First-principles data

Formula  Space group  System  Method  Remark  Result  observed
Rb4PtPdC4  P-3m1  -  PBEsol  -  cell volume per atom 25.8 Å3/atom  -
HgCd₃S₄  P3m1, No. 156  -  r²SCAN  -  hole conductivity effective mass (directional harmonic mean) 0.303 m_e  -
silicon  I4̄3m, No. 217  -  PBE0@PBE  -  calculated minimum vertical band gap 2.650 eV  Si (Fd-3m): smallest direct gap = 3.35 eV (298 K, unstrained, E0' transition at zone centre)
Al₂FeLa₃O₉  P4/mmm, No. 123  biaxial ε∥ = -2%, (110) plane  PBEsol  -  electronic density of states near the Fermi level (within about 0.4 eV) 0.187 states/eV per atom; electron spin polarization in an energy window around EF -64.78 %; strain energy 12.50 meV atom⁻¹; avg. in-plane stress (+ = tension) -9.127 GPa  -
PtAsCu6  Fm-3m  -  PET-OMat-S (machine-learned potential)  -  cell volume per atom 13.0 Å3/atom  -
rh-indium(III) oxide  -  -  PBE+D3(BJ)  -  calculated Eg 0.89 eV  band gap = 3.0 eV (corundum type, approximate)
In5P2As3  R3m  -  PBEsol  -  lattice parameter along the a axis 4.244 Å; lattice constant c 51.98 Å; theoretical density 5.288 g cm⁻³; mean nearest-neighbour distance 2.580 Å  -
cotunnite hafnia  Pnma, No. 62  +2% biaxial strain in (010), no Poisson relaxation  LDA  -  strain energy 15.87 meV atom⁻¹; avg. in-plane stress (+ = tension) 12.88 GPa  -
SnSiO4  C2221  +2% biaxial strain in the (001) plane  MACE-MPA-0 (machine-learned potential)  -  cell volume per atom 18.4 Å3/atom  -
ReWSe₄  P6̄m2, No. 187  external pressure of 1 GPa  rSCAN  doubtful: a missing or small moment may come from starting with too little spin, or none  electronic density of states near the Fermi level (within about 0.2 eV) 0.638 states/eV per atom  -
MnFeB₈  P2/m, No. 10  -  WC  doubtful: it includes the strain energy of another functional's geometry  formation enthalpy -0.29 eV/atom  -
MoTi₂NbN₄  P4/mmm, No. 123  external pressure of 6 GPa  PBEsol  -  relative volume variation -1.790 %  -
GaAlB₂N₄  P4̄2m, No. 111  -  PBEsol  -  me* 0.54 m_e  -
WMo3S5Se3  Pm  +2.25% shear strain between [010] and [001]  GFN1-xTB (tight binding)  doubtful: it relaxed to a cell whose proportions differ from the given one's by over 8%  strain energy 0.296 meV atom⁻¹; shearing stress 0.217 GPa  -
Mo₆SbTe₈  R3̄, No. 148  -  PBE  -  electronic density of states near the Fermi level (within about 0.4 eV) 0.439 states/eV per atom  -
Cd₃Zr  Pm3̄m, No. 221  -  PBEsol  -  cell volume per atom 20.5 Å3/atom  Cd3Zr (P4/mmm): volume = 20.99 Å³/atom (diffraction)
NbBiCa₄S₈  C2/m, No. 12  -  PBE  -  isotropic shear modulus μ (Hill approximation) 17.42 GPa; VRH Young's modulus 46.00 GPa  -
PtCo3GeS2  R-3m  -  PBEsol  -  cell volume per atom 13.4 Å3/atom  -
CoPdNiSi6  Imm2  +1.6% uniaxial strain along [010]  r²SCAN  -  lattice parameter along the a axis 3.804 Å; length of lattice vector b 5.674 Å; lattice constant c 11.41 Å; theoretical density 5.293 g cm⁻³; mean nearest-neighbour distance 2.329 Å; minimum distance from Ni to its nearest neighbors 2.332 Å  -
4H-gold  P6₃/mmc, No. 194  -  PBEsol  doubtful  Fermi velocity averaged over the Fermi surface 13.01 10⁵ m/s  -
VTi₂TaSi₄  Pmm2, No. 25  external pressure of 8 GPa  PBEsol  -  electronic density of states near the Fermi level (within about 0.2 eV) 0.563 states/eV per atom  -
MnNbAs2  P-3m1  +2% biaxial strain in the (0001) plane, other dimensions held  PBE  doubtful: it relaxed to a cell whose proportions differ from the given one's by over 8%  electronic density of states near the Fermi level (within about 0.2 eV) 0.508 states/eV per atom; Fermi velocity averaged over the Fermi surface 3.410 10⁵ m/s; electron spin polarization in an energy window around EF -35.18 %; largest single-site spin moment (m_max) 3.753 μ_B; strain energy 7.745 meV atom⁻¹; avg. in-plane stress (+ = tension) 3.581 GPa  -
Al₃Ga₂BP₆  P3m1, No. 156  -  PET-OMAD-S (machine-learned potential)  without LO-TO splitting  highest optical phonon frequency at Γ 680 cm⁻¹  -
Ti₃ZrN₄  Cmmm, No. 65  -  LDA  -  electronic density of states near the Fermi level (within about 0.2 eV) 0.405 states/eV per atom  -
perovskite thallium manganese fluoride  -  +0.75% [001] uniaxial strain  r2SCANh  -  calculated Eg 3.88 eV  -
tungsten mononitride  P6₃mc, No. 186  biaxial ε∥ = +3%, (0001) plane  PBEsol  -  relative change in the (0001) interplanar spacing -2.172 %  -
MgZn3O4  P3m1  -2.4% biaxial strain in the (11-20) plane  MACE-MPA-0 (machine-learned potential)  -  cell volume per atom 12.1 Å3/atom  -
Ga₃InSe₃S  P3m1, No. 156  -  PBE+D3(BJ)  -  calculated minimum vertical band gap 0.738 eV  -
Ga₂B₂N₃P  P3m1, No. 156  -  LDA  -  electronic density of states near the Fermi level (within about 0.2 eV) 0.224 states/eV per atom  -
Si4GeC3  P-43m  -  r²SCAN  -  lowest zone-centre optic mode frequency (negative when imaginary) 216.4 cm⁻¹  -
Zr₃Hf₃CN₅  Cm, No. 8  +3% [100] uniaxial strain  PBE  -  electronic density of states near the Fermi level (within about 0.4 eV) 0.272 states/eV per atom; strain energy 11.69 meV atom⁻¹; applied uniaxial stress (σ > 0 for tension) 10.04 GPa  -
AlScN₂  P4/mmm, No. 123  -  PBE  -  formation enthalpy -1.46 eV/atom  -